Computed values

According to r²SCAN, orthorhombic As3BiIn4 in Amm2, #38 has a formation energy from the elements of -0.27 eV atom⁻¹.
At the optB88-vdW level, TiTaIr2 in Pm shows an electronic density of states near the Fermi level (within about 0.2 eV) of 0.739 states/eV per atom and a Fermi-surface average of v_F of 3.439 10⁵ m/s.
At the GFN1-xTB (tight binding) level, 1T-S2Ti in P-3m1, #164 (remark: doubtful: it relaxed to a cell whose proportions differ from the given one's by over 8%) shows a calculated bandgap energy of 0.00 eV. In experiments on it, the optical gap is 0.7 eV (C6, 298 K, Ti1+xS2, x near 0).
According to HSE, CuPt-type GaInP2 (+1% biaxial strain in the (10-10) plane) has a calculated bandgap energy of 1.38 eV. In experiments on unstrained Ga0.5In0.5P (CuPt-ordered, R3m), the band gap is 1.85 eV (298 K, ordered alloy, smallest gap observed).
At the SevenNet-0 (machine-learned potential) level, monoclinic AsGa4NP2 in Cm, #8 (+2.4% biaxial strain in the (001) plane) shows a ΔE vs. the undeformed cell of 7.291 meV atom⁻¹ and a mean biaxial stress (tension positive) of 2.487 GPa.
At the GGA-PBEsol level, rhombohedral AgAlS2 in R-3m, #166 shows a V/N of 19.3 Å³ per atom. When AgAlS2 (P3m1) is measured, the volume is 18.14 Å³/atom (diffraction).
According to TPSS, HfAl5 in Cmmm (-1% uniaxial strain along [001]) has a V/N of 16.7 Å³ per atom.
According to GGA-PBEsol, tetragonal Li5PTe in P4/mmm, #123 (remark: without LO-TO splitting) has a highest Γ-point phonon frequency of 448 cm-1.
At the HSE level, orthorhombic HfN4Y3 in Cmmm, #65 shows an electronic density of states near the Fermi level (within about 0.2 eV) of 0.124 states/eV per atom.
According to WC, MgC2 in C2/m has a calculated bandgap energy of 2.02 eV.
At the PET-MAD-S 1.6 (machine-learned potential) level, tetragonal Si3Sn in P-4m2, #115 (at 1 GPa) shows an average lattice thermal conductivity at 300 K of 59.91 W/m-K, a basal-plane (⊥ c) lattice thermal conductivity at T = 300 K of 65.22 W/m-K, a lattice thermal conductivity parallel to c (300 K) of 49.28 W/m-K and a lattice thermal conductivity (κ_xx + κ_yy + κ_zz)/3 at 300 K with one isotope per element of 66.77 W/m-K.
At the r²SCAN level, monoclinic AgAuIn2Zr8 in C2/m, #12 (+2% biaxial strain in the (001) plane) shows an a of 8.870 angstrom, a lattice parameter b of 8.891 angstrom, a c of 7.051 angstrom, a volumetric mass density of 7.954 g/cm3, a nearest-neighbor distance averaged over all atoms of 3.121 angstrom and a min. Zr–1NN distance of 3.113 angstrom.